## Mn2HfTeO8 (Cmmm), no spin
PBEsol+SOC results
energy relative to the ferromagnetic start: 1010 meV per Mn atom

## Hf$_3$Fe$_2$Ni (I4/mmm)
SevenNet-l3i5 (machine-learned potential) results
volume: 16 Å³/atom

## L10-ordered PdFe
EAM (force field) results
remark: not the ground state
volume: 13 Å³/atom

## β-quartz silica
evGW0@r²SCAN results
theoretical band gap: 9.3 eV
observed: SiO2 (hexagonal, P3121): band gap 8.9 eV (direct)

## La$_2$FeAlO$_6$ (P4/mmm)
r²SCAN+SOC results
largest spin moment on one atom: 4.128 μB
largest orbital moment on one atom, in size: 0.013 μB

## WPd$_2$NiGe$_2$ (P$\bar{4}$m2)
DFT (LDA) results
density of states within about 0.2 eV of the Fermi level: 1.013 states/eV per atom

## Sc$_2$Hf$_6$AsP$_3$ (Amm2), on the lattice of Sc2Ti6AsP3
WC results
density of states within about 0.4 eV of the Fermi level: 0.501 states/eV per atom

## CB$_4$Cl$_6$O (R3m)
rVV10 results
volume: 21 Å³/atom
observed: volume 22.69 Å³/atom (292 K, diffraction)

## C6H12N3OP (R3m), at 8 GPa
HSE06+BSE results
binding energy of the lowest direct exciton: 1.004 eV
refractive index at 589 nm with excitons: 1.880

## Ba2GaO4 (I4/mmm)
SevenNet-l3i5 (machine-learned potential) results
shear modulus (Hill average): 35.68 GPa
Young's modulus (Hill average): 92.79 GPa
elastic constant C11: 123.4 GPa
elastic constant C12: 57.12 GPa
elastic constant C13: 53.08 GPa
elastic constant C33: 124.0 GPa

## Ti$_3$Ru$_2$Pt (P4/mmm)
OFR2 results
remark: doubtful: it includes the strain energy of another functional's geometry
energy of formation: -0.8 eV/atom

## YB$_{12}$ (yttrium dodecaboride) (Fm$\bar{3}$m)
DFT-HSE06 results
remark: doubtful: it includes the strain energy of another functional's geometry
energy of formation: -0.3 eV/atom

## NiCuAl2 (Cmme)
DFT-r2SCAN results
energy of formation: -0.4 eV/atom

## C$_2$H$_9$N$_{11}$O$_8$ (C2/c), at 1.5 GPa
r²SCAN+D3(BJ) results
remark: doubtful: two programs disagree under rVV10
hole mass (harmonic mean over directions): 4.364 m_e

## ScNiO$_3$ (R$\bar{3}$c)
TM results
density of states within about 0.2 eV of the Fermi level: 0.124 states/eV per atom
spin polarisation near the Fermi level: 96.72 %
largest spin moment on one atom: 0.876 μB

## LaY4 (Cmmm)
DFT-HSE06 results
lowest optical phonon at the zone centre (negative if imaginary): 20.26 cm⁻¹